First-principles data

Within RPBE, the point defect Al_Si in diamond cubic Si (on 1 of 32 sublattice sites) is found to have a calculated largest gap near E_F of 0.568 eV and a calculated highest occupied to lowest unoccupied eigenvalue gap of 0.000 eV. As measured, undoped Si (Fd-3m) has a band gap of 1.1 eV (bulk).

The point defect V_Hf[0] in tetragonal HfO₂ (simulation box of 24 atoms) was studied in PBE, where its calculated largest gap near E_F equals 3.495 eV and its calculated highest occupied to lowest unoccupied eigenvalue gap equals 0.122 eV. When undoped HfO2 (phase not stated) is measured, the band gap is 5.8 eV (approximate value).

Within revPBE, the point defect Ti_Sb (6-fold site) in a sheet of Bi₂Sb₂S₃Te₃ (on 1 of 4 sublattice sites) is found to have a calculated largest gap near E_F of 0.867 eV and a calculated highest occupied to lowest unoccupied eigenvalue gap of 0.133 eV.

Within HSE06, the titanium vanadium oxide TiVO₃ (space group R3c) (remark: not the ground state) is found to have a calculated largest gap near E_F of 0.631 eV, a calculated highest occupied to lowest unoccupied eigenvalue gap of 0.631 eV and a maximum local spin moment of 2.410 μB.

The point defect V_S[0] (site 1 of 4) in K₂Sb₄S₇ (space group C2/c) (simulation box of 26 atoms) was studied in HSE06@PBE, where its calculated largest gap near E_F equals 1.534 eV and its calculated highest occupied to lowest unoccupied eigenvalue gap equals 1.534 eV.

Within PBE0, a neutral N interstitial in YSc3AlN5 (space group Cm) (50-atom cell) is found to have a calculated largest gap near E_F of 1.591 eV, a calculated highest occupied to lowest unoccupied eigenvalue gap of 1.591 eV, a total spin magnetic moment of the cell of 1 μB and a maximum local spin moment of 0.155 μB.

ordered AlSb₀.₇₅As₀.₂₅ (space group P4̄3m) was studied in HSE06@PBE, where its calculated largest gap near E_F equals 1.405 eV and its calculated highest occupied to lowest unoccupied eigenvalue gap equals 1.405 eV.

Within r2SCAN, In₂Si₂₅C₂₇ (space group R3m) (pair in the far arrangement) is found to have a calculated largest gap near E_F of 1.561 eV and a calculated highest occupied to lowest unoccupied eigenvalue gap of 0.000 eV.

Within rev-vdW-DF2, As substituting for Se (site 2 of 5) in CdZn4Se5 (space group R3m) (6.67% As) is found to have a calculated largest gap near E_F of 0.548 eV and a calculated highest occupied to lowest unoccupied eigenvalue gap of 0.000 eV. As measured, Cd0.2Zn0.8Se (alloy, zincblende, F-43m) has a band gap of 2.37 eV (film, 300 K, spectroscopic ellipsometry).

Within mBJ, a neutral O vacancy (next to 1 Ge and 2 Hf) in Hf2SnGeO8 (space group Cmmm) (24-atom cell) is found to have a calculated largest gap near E_F of 3.379 eV and a calculated highest occupied to lowest unoccupied eigenvalue gap of 3.379 eV.

Within HSE06@PBE, beta-GaN is found to have a calculated largest gap near E_F of 2.757 eV and a calculated highest occupied to lowest unoccupied eigenvalue gap of 2.757 eV. As measured, it has a band gap of 3.3 eV (cubic).

zinc blende AlP (space group F4̄3m) was studied in r2SCAN, where its calculated largest gap near E_F equals 1.964 eV and its calculated highest occupied to lowest unoccupied eigenvalue gap equals 1.964 eV. Experiment gives AlP (F-43m) a band gap of 2.52 eV (0 K, indirect).